TaP [Cmcm], biaxially strained by +2% in the (001) plane
functional: PBEsol
DOS near E_F (about ±0.2 eV): 0.495 states/eV per atom
avg. Fermi velocity v_F: 4.848 10⁵ m/s
energy relative to the unstrained structure: 15.05 meV atom⁻¹
average in-plane stress (tensile positive): 7.705 GPa

CdI2-type SiS₂ [P3̄m1], under +6.75% shear between [0001] and [112̄0]
functional: rMS-RPBEl
computed bandgap energy: 1.7 eV

W2RuCo5 [Amm2], +3% uniaxial strain along [010], other dimensions held
functional: r2SCAN
DOS near E_F (about ±0.2 eV): 0.886 states/eV per atom
energy relative to the unstrained structure: 16.15 meV atom⁻¹
σ_uniaxial (tensile > 0): 14.03 GPa

C₆H₁₀Cl₄N₄Sn [P1̄], at a pressure of 1 GPa
functional: HSE06+D3
computed bandgap energy: 2.4 eV

GaCrBr₂F [P4/mmm], spin-restricted
functional: PBEsol
mean atomic volume: 19 Å3/atom

Ni₄Ru₅ [I4/mmm]
functional: r2SCAN
DOS near E_F (about ±0.2 eV): 1.113 states/eV per atom

PdYbAs [P6̄2m], at a pressure of 6 GPa
functional: r2SCAN
remark: doubtful: the pseudopotential, basis or grid may have caused an error
mean atomic volume: 18 Å3/atom

Rb2SnPbAsBi [P3m1], P3m1 order with 50% unlike pairs
functional: HSE06
formation energy per atom: -0.3 eV atom⁻¹

PdLa₂As₂ [P6₃/mmc], biaxially strained by +3% in the (0001) plane
functional: HSE06
remark: doubtful: the gap is so narrow that the bands may be crossed or inverted
computed bandgap energy: 0.0 eV

PtS₂F₂ [C2/m]
functional: N12-SX
DOS near E_F (about ±0.2 eV): 0.248 states/eV per atom

Sn₄AlAg₃La₂ [P4̄m2]
functional: PBEsol
computed bandgap energy: 0.0 eV

Cu3BrI2 [Imm2]
functional: LDA
remark: doubtful: it includes the strain energy of another functional's geometry
formation energy per atom: -0.4 eV atom⁻¹

Re₂MnO₈ [P3̄m1], biaxially strained by +1.5% in the (0001) plane
functional: rVV10
remark: not the ground state
largest atomic spin magnetic moment: 4.179 μ_B
energy relative to the unstrained structure: 1.235 meV atom⁻¹
average in-plane stress (tensile positive): 0.798 GPa

SnGeSeTe [R3m]
functional: rVV10
mean atomic volume: 29 Å3/atom

Co2PtNi [Amm2], -4.5% biaxial strain in the (100) plane
functional: SOGGA
largest atomic spin magnetic moment: 1.726 μ_B

hexagonal MoSi₂, biaxially strained by -0.8% in the (101̄0) plane
functional: M06-SX
computed minimum direct energy gap: 1.317 eV

LaTlInAsSe4 [P2/m]
functional: HSE06
remark: doubtful: it includes the strain energy of another functional's geometry
formation energy per atom: -0.8 eV atom⁻¹

Cd₈NbTi [P4/m]
functional: PBEsol
formation energy per atom: 0.2 eV atom⁻¹

Al₃Co₆MoTi₂ [P4/mmm]
functional: PBEsol+DMFT
largest persistent d-electron local moment in the paramagnet: 0.332 μ_B
instantaneous d-shell moment (maximum over sites): 1.779 μ_B
m*/m_band: 1.543

chalcopyrite AlAgTe₂, at a pressure of 1.5 GPa
functional: HSE06
mean atomic volume: 30 Å3/atom
measured: AlAgTe2 (I-42d) at ambient pressure: volume = 29.31 Å³/atom (diffraction)

Ba₂CdPBi [Cmc2₁]
functional: LC-ωPBE
computed minimum direct energy gap: 5.082 eV
median ħω of optical transitions: 7.935 eV

In₄SrAs₂ [C2/m]
functional: r2SCAN
DOS near E_F (about ±0.2 eV): 0.352 states/eV per atom

C₂₈H₁₄Cl₂N₄ [P1̄], ε_biax = +2.25% in the (001) plane, all other strains zero
functional: r2SCAN+D3(BJ)
softest optical mode frequency at q = 0 (negative if unstable): 41.90 1/cm

InTlF6 [R-3]
functional: LDA
computed minimum direct energy gap: 2.695 eV